First-principles data

rhombohedral yttrium iridium silicide Y2Ir3Si [R-3m, no. 166] was studied in r2SCAN, where its resistivity at 300 K equals 35 μΩ cm.
Within AMSET without the carriers' screening of phonons (r2SCAN's bands fitted to HSE06's, with spin-orbit coupling), tetragonal AgCuInGaTe4 [I-4, no. 82] is found to have a mobility with 10¹⁹ holes per cm³ at 600 K by AMSET of 59 cm²/(V s).
rhombohedral lanthanum tungsten oxide La6WO12 [R-3, no. 148] was studied in r2SCAN, where its lattice thermal conductivity along a at 300 K by the Boltzmann equation in r2SCAN equals 3.25 W/(m K), its lattice thermal conductivity along b at 300 K by the Boltzmann equation in r2SCAN equals 3.25 W/(m K), its lattice thermal conductivity along c at 300 K by the Boltzmann equation in r2SCAN equals 4.01 W/(m K), its free path beyond which half of the heat is carried at 300 K by the Boltzmann equation in r2SCAN equals 31.1 nm, its mean lattice thermal conductivity with one isotope of each element at 300 K by the Boltzmann equation in r2SCAN equals 3.51 W/(m K) and its share of the heat-carrying phonons' scattering that is by four-phonon collisions at 300 K by the Boltzmann equation in r2SCAN equals 5.0 %.
Within HSE06, cubic lanthanum aluminum oxide La3Al5O12 [Ia-3d, no. 230] is found to have a theoretical band gap of 5.2 eV.
Within perturbation theory (r2SCAN), orthorhombic ordered Sn0.875Si0.125O2 [Immm, no. 71] is found to have an electronic permittivity, as AMSET was given it of 4.0.
tetragonal hafnium aluminum phosphide Hf4AlP [I422, no. 97] was studied in the bands' velocities (r2SCAN, with PBEsol's spin-orbit correction), where its plasma energy in r2SCAN, with any correction for spin-orbit coupling equals 2.81 eV.
Within r2SCAN with the coupling to phonons, orthorhombic titanium copper silicide TiCuSi [Pnma, no. 62] is found to have a Sommerfeld coefficient γ in r2SCAN, with any correction for spin-orbit coupling of 5.14 mJ/(mol K²).
Within r2SCAN, trigonal calcium silver sulfide CaAg2S2 [P-3m1, no. 164] is found to have a shear modulus of 29 GPa and a Young's modulus of 76 GPa.
Within r2SCAN, tetragonal PbVO3 (001) (remark: may be polar) is found to have a surface energy of 0.7 J/m².
Within r2SCAN+U, BaCrP2O7 [P-1] is found to have a volume of 13 Å³ per atom. Experimentally, it has a volume of 13.11 Å³/atom (diffraction).
orthorhombic scandium aluminum silicide Sc2AlSi [Amm2, no. 38] was studied in isotropic Eliashberg theory in r2SCAN, where its superconducting temperature by isotropic Eliashberg theory equals 0.0 K.
The (010) face of orthorhombic PrRhIn4 intermetallic [Cmcm, no. 63] (another cut) was studied in r2SCAN+rVV10, where its surface energy equals 1.2 J/m².
Within r2SCAN, tetragonal cobalt zinc silicide Co2ZnSi (110) [P4/mmm, no. 123] is found to have a surface energy of 2.0 J/m².
Sc4Se3S [Cmmm] was studied in PBEsol with the coupling to phonons, where its Sommerfeld coefficient γ equals 13.84 mJ/(mol K²).
The (110) face of cubic Pu3Al intermetallic [Pm-3m, no. 221] was studied in r2SCAN, where its surface energy equals 1.3 J/m².
PbSc4Se3 [I4/mmm] was studied in the Boltzmann equation for a metal (r2SCAN, scaled by Ziman's formula, with PBEsol's spin-orbit correction), where its phonon-limited resistivity at 77 K by Ziman's formula in r2SCAN, with any correction for spin-orbit coupling equals 8.27 μΩ cm.
tetragonal Y2GeS [I4_1/amd, no. 141] was studied in r2SCAN, where its share of the positive part of the expansion at 300 K that modes with a negative Grüneisen parameter cancel, by r2SCAN equals 0.00 %, its mean linear thermal expansion at 300 K in the full quasi-harmonic approximation by r2SCAN equals 11.4 10⁻⁶/K and its thermoelastic relaxation strength at 300 K by r2SCAN equals 14.83 parts per thousand.
tetragonal Ga2SiS (101) [I-42d, no. 122] was studied in r2SCAN+rVV10, where its surface energy equals 0.9 J/m².
Within r2SCAN, the (010) surface of Hf2ZrSnN [Cmcm] is found to have a work function of 4.6 eV.
HfTe [P4/nmm] was studied in r2SCAN, where its net moment equals 0.0 μB per atom.
Within r2SCAN, hexagonal hafnium platinum antimonide Hf6PtSb2 [P-62m, no. 189] is found to have a density of 13.16 g/cm³, an energy above competing phases of -46 meV/atom, a cohesive energy of 6.13 eV/atom and a states at Fermi level of 0.49 per eV per atom.
cubic BaSnO3 [Pm-3m] was studied in Boltzmann equation in r2SCAN, where its share of the lattice thermal conductivity that is tunnelling between modes at 300 K by the Boltzmann equation in r2SCAN equals 3.54 %, its ratio of the best direction's lattice thermal conductivity to the worst's at 300 K by the Boltzmann equation in r2SCAN equals 1.00, its lattice thermal conductivity in r2SCAN at 300 K in the worst direction equals 8.45 W/(m K), its mean width of the phonons, as a share of their frequency, at 300 K by the Boltzmann equation in r2SCAN equals 2.28 % and its mean lattice thermal conductivity at 300 K by the Boltzmann equation in r2SCAN equals 8.45 W/(m K). Measurements on BaSnO3 (Pm-3m) find a thermal conductivity of 9.7 W/(m K) (cubic, ceramic, 298 K).
Within r2SCAN, the (21-31) surface of La3TbO6 [R-3] is found to have a surface energy of 1.0 J/m².
CuInSnS4 thiospinel (103) [Imma, no. 74] was studied in r2SCAN+rVV10, where its surface energy equals 0.7 J/m².